First-principles data

Crystal & Space group & Case & expt. & Theory & Result \\
\hline
Li$_{2}$RhPtGa$_{4}$ & R$\bar{3}$m & - & - & GGA-PBE & unit-cell parameter a 4.341 Å; length of lattice vector c 21.34 Å; density ρ 8.453 g cm⁻³; average nearest-neighbor distance ⟨d$_{NN}$⟩ 2.636 Å; distance from rhodium to the closest atom in its first coordination shell 2.620 Å; maximum distance from Rh to its first-shell neighbors 2.645 Å \\
TiNbSi$_{4}$ & F222 & uniaxially strained by +0.8% along [100] & - & GGA-PBEsol & unit-cell parameter a 4.815 Å; unit cell dimension b 8.240 Å; length of lattice vector c 8.569 Å; density ρ 4.945 g cm⁻³; average nearest-neighbor distance ⟨d$_{NN}$⟩ 2.537 Å; distance from silicon to the closest atom in its first coordination shell 2.520 Å \\
molybdic oxide-II & - & - & a = 3.954, b = 3.687, c = 7.095 Å (on the paper's own axes); MoO3 (Pnma): density 4.7 g/cm³ (298 K) & rev-vdW-DF2 & unit-cell parameter a 3.902 Å; unit cell dimension b 3.703 Å; length of lattice vector c 7.263 Å; density ρ 4.683 g cm⁻³; average nearest-neighbor distance ⟨d$_{NN}$⟩ 1.770 Å; β (conventional cell) 103.4 degrees \\
InB$_{2}$As$_{3}$ & P$\bar{6}$m2 & at 1 GPa & - & PBE+D3(BJ) & unit-cell parameter a 3.400 Å; length of lattice vector c 21.47 Å; density ρ 5.581 g cm⁻³; average nearest-neighbor distance ⟨d$_{NN}$⟩ 2.166 Å; distance from arsenic to the closest atom in its first coordination shell 1.963 Å; maximum distance from As to its first-shell neighbors 2.716 Å \\
SbFeO$_{2}$F$_{2}$ & C2/c & biaxially strained by +2% in the (100) plane & SbFeO2F2 (C2/c): a = 11.913, b = 4.96, c = 5.5 Å (single crystal, 293 K, single-crystal X-ray diffraction, on the paper's own axes) & r2SCAN meta-GGA & unit-cell parameter a 11.78 Å; unit cell dimension b 5.077 Å; length of lattice vector c 5.600 Å; density ρ 5.051 g cm⁻³; average nearest-neighbor distance ⟨d$_{NN}$⟩ 1.967 Å; distance from fluorine to the closest atom in its first coordination shell 1.991 Å \\
HgCuAs & P4/nmm & at 1.5 GPa & - & GGA-PBE & unit-cell parameter a 3.909 Å; length of lattice vector c 7.309 Å; density ρ 10.08 g cm⁻³; average nearest-neighbor distance ⟨d$_{NN}$⟩ 2.496 Å; distance from mercury to the closest atom in its first coordination shell 2.764 Å; maximum distance from Hg to its first-shell neighbors 2.873 Å \\
MoFeNi$_{2}$P$_{2}$ & Amm2 & - & - & GGA-PBEsol & unit-cell parameter a 7.238 Å; unit cell dimension b 9.910 Å; length of lattice vector c 5.715 Å; density ρ 8.047 g cm⁻³; average nearest-neighbor distance ⟨d$_{NN}$⟩ 2.242 Å; distance from iron to the closest atom in its first coordination shell 2.272 Å \\
LiCo2 & P63/mmc & spins ferromagnetic & - & GGA-PBEsol & unit-cell parameter a 4.664 Å; length of lattice vector c 7.536 Å; density ρ 5.838 g cm⁻³; average nearest-neighbor distance ⟨d$_{NN}$⟩ 2.429 Å \\
PbCdTe$_{2}$ & C2/m & biaxially strained by -1% in the (001) plane & - & GGA-PBE & unit-cell parameter a 14.66 Å; unit cell dimension b 4.441 Å; length of lattice vector c 7.813 Å; density ρ 7.616 g cm⁻³; average nearest-neighbor distance ⟨d$_{NN}$⟩ 3.100 Å; distance from cadmium to the closest atom in its first coordination shell 3.042 Å \\
ScCdInO$_{4}$ & R3m & at 7.5 GPa & - & GGA-PBEsol & unit-cell parameter a 3.398 Å; length of lattice vector c 27.32 Å; density ρ 6.132 g cm⁻³; average nearest-neighbor distance ⟨d$_{NN}$⟩ 2.070 Å \\
Mg$_{7}$PbSe$_{6}$Te$_{2}$ & Amm2 & uniaxially strained by -2.4% along [001] & - & GGA-PBEsol & unit-cell parameter a 4.373 Å; unit cell dimension b 17.65 Å; length of lattice vector c 12.08 Å; density ρ 3.943 g cm⁻³; average nearest-neighbor distance ⟨d$_{NN}$⟩ 2.614 Å; distance from selenium to the closest atom in its first coordination shell 2.549 Å \\
ZrTiO$_{4}$ (zirconium titanate) & P2$_{1}$/m & - & ZrTiO4 (orthorhombic, Pbcn): density 5.15 g/cm³ (theoretical density from unit cell) & GGA-PBEsol & unit-cell parameter a 6.173 Å; unit cell dimension b 3.621 Å; length of lattice vector c 6.687 Å; density ρ 4.951 g cm⁻³; average nearest-neighbor distance ⟨d$_{NN}$⟩ 1.903 Å; β (conventional cell) 114.3 degrees \\